First-principles data

According to GGA-PBEsol, Zn substituting for Co in AuCoO2 [P63/mmc] (1 in 8) (remark: doubtful: the moment doesn't fit the electron count, so bands are partly filled on this k-mesh) has a total spin moment per cell of 0.746 μ_B and a maximum local spin moment of 0.072 μ_B. According to HSE, Na_{Pb} (site 3 of 3) in Pb5Sn3Te8 [Cmmm, orthorhombic] (1 in 10) (remark: doubtful: the cells may differ in a second way, such as a distortion that only some of them made, so their differences needn't come from the stated change) has a substitution energy of -0.65 eV. According to WC, vanadium on the Hf site in Mg2HfSnO6 [R3, rhombohedral] (1 in 4) has a total spin moment per cell of 1 μ_B and a maximum local spin moment of 0.921 μ_B. According to HSE, N_{O} (2-fold site) in NiV2O6 [Amm2, orthorhombic] (4.17% N) has a calculated electronic gap between occupied and empty levels of 1.591 eV, a total spin moment per cell of 9 μ_B and a maximum local spin moment of 1.755 μ_B. According to PET-MAD-S 1.6 (machine-learned potential), CaZr5N6 (010) [C2/m, monoclinic] (9.7 Å film) has a surface energy σ of 3.31 J/m^2. At the r²SCAN level, the (11-20) surface of PtCu3 [R-3m] (5.3 Å film) shows a calculated VBM–CBM gap of 0.00 eV. In experiments on bulk PtCu3 (disordered fcc (A1), Fm-3m), the band gap is 0 eV (metallic, no gap). According to GGA-PBEsol, Pd10SeS [P-1] has a volume of 14.7 Å^3/atom. At the SevenNet-0 (machine-learned potential) level, Co_{Sc}[0] in Sc3Co2In4 [P-6, hexagonal] (27-atom cell, from the pure elements) shows an energy of formation of 2.30 eV. According to HISS, the (010) surface of CuAlSeTe [Cc] (16.3 Å film) has a calculated minimum vertical band gap of 2.817 eV. At the GGA-PBEsol level, Hf_{Ti} (next to 6 Al, 2 Cu and 4 Ti) in Ti6CuAl5 [Cmmm, orthorhombic] (1 in 18) shows a substitution energy of 0.26 eV. At the r²SCAN level, In4SbP3 [P-43m] shows a bulk elastic modulus of 61 GPa. At the HSE03 level, Hf3N4 (10-11) [R-3m, rhombohedral] (14.6 Å film) shows a calculated VBM–CBM gap of 1.71 eV. Experimentally, bulk Hf3N4 (I-43d) has a band gap of 2.05 eV (soft X-ray absorption and emission spectroscopy). According to HSE, Li3Ba2TaN4 [C2/c, monoclinic] has a calculated minimum vertical band gap of 3.588 eV. At the LDA level, V_{Ga}[0] (site 3 of 6) in Ga4AsSb3 [Cm, monoclinic] (32-atom cell, from the pure elements) (remark: doubtful: it includes the strain energy of another functional's geometry) shows an energy of formation of 2.26 eV. At the r2SCAN+SOC level, the (100) surface of CsBi2F7 [Cmmm] (7.3 Å film) shows a conduction band minimum below the vacuum level of 3.44 eV. According to HLE17, Sb6S4Se2Te3 [Cm] has a conduction-band effective mass of 0.22 m_e. According to WC, Ru3PtCu2Al2 [Fmmm, orthorhombic] (remark: doubtful: it includes the strain energy of another functional's geometry) has a ΔEf of -0.23 eV per atom. According to HISS, Si_{Se} in cinnabar-type HgSe [P3_221, trigonal] (8.33% Si) has a calculated electronic gap between occupied and empty levels of 0.615 eV. According to GGA-PBEsol, RhCo4 (110) [I4/mmm, tetragonal] (3.6 Å film) has a net magnetic moment μ of 1.64 Bohr magnetons per atom. At the GGA-PBEsol level, Sr3HfAl2O9 [P-3m1, trigonal] shows a DOS within ~0.4 eV of EF of 0.587 states/eV per atom. According to HSE, SrCaAg (110) [I4mm, tetragonal] (10.7 Å film) has a calculated VBM–CBM gap of 0.00 eV. According to GGA-PBEsol, V_{Ge}[0] (site 3 of 3) in Pd2Ni12Ge7 [P-6, hexagonal] (42-atom cell) has a DOS within ~0.4 eV of EF of 0.638 states/eV per atom. According to GGA-PBEsol, a neutral Cr-on-Ni antisite (next to 4 Cr and 8 Ni) in CrFeNi6 [P4/mmm] (32-atom cell) (remark: doubtful) has a DOS within ~0.4 eV of EF of 1.103 states/eV per atom, a spin polarization P close to the Fermi level of 2.07 %, a total spin moment per cell of 25.08 μ_B and a maximum local spin moment of 2.900 μ_B. According to r²SCAN, Ca_{Rb} in RbTe [Pbam, orthorhombic] (1 in 16) has a total spin moment per cell of 1 μ_B and a maximum local spin moment of 0.172 μ_B. According to SOGGA, Pb2Sn6Se7S [Cm] has a conduction-band effective mass of 0.20 m_e. At the r²SCAN level, Sc2TeSe (11-20) [P6_3/mmc, hexagonal] (9.7 Å film) shows a mean NN distance of 2.675 Å, a separation of the film's two opposite outermost atomic planes of 8.494 Å and a minimum nearest-neighbour distance of 2.566 Å. At the GGA-PBEsol level, V_{Ir}[0] in Zr3Ti2Ir3 [P6_3/mcm, hexagonal] (32-atom cell, from the pure elements) shows an energy of formation of 3.65 eV. At the LDA level, V_{Zr}[0] in Zr4As3 [I-43d, cubic] (28-atom cell, Zr-rich) (remark: doubtful: it includes the strain energy of another functional's geometry) shows an energy of formation of 1.99 eV. According to PBEsol+DMFT, Mn2IrAl (110) [F-43m, cubic] (4.1 Å film) has a largest screened d-shell local moment in the paramagnetic phase of 4.041 μ_B and a max. d-shell μ_inst of 4.120 μ_B. At the PET-OMat-S (machine-learned potential) level, Pr2O2S (11-20) [P-3m1, trigonal] (3.9 Å film) shows a surface energy σ of 0.87 J/m^2. At the HSE level, the (110) surface of LiScAuAl [F-43m] (6.8 Å film) shows a calculated VBM–CBM gap of 0.00 eV. According to GGA-PBEsol, SrLaAuGe (110) [F-43m, cubic] (7.9 Å film) has a surface energy σ of 0.74 J/m^2.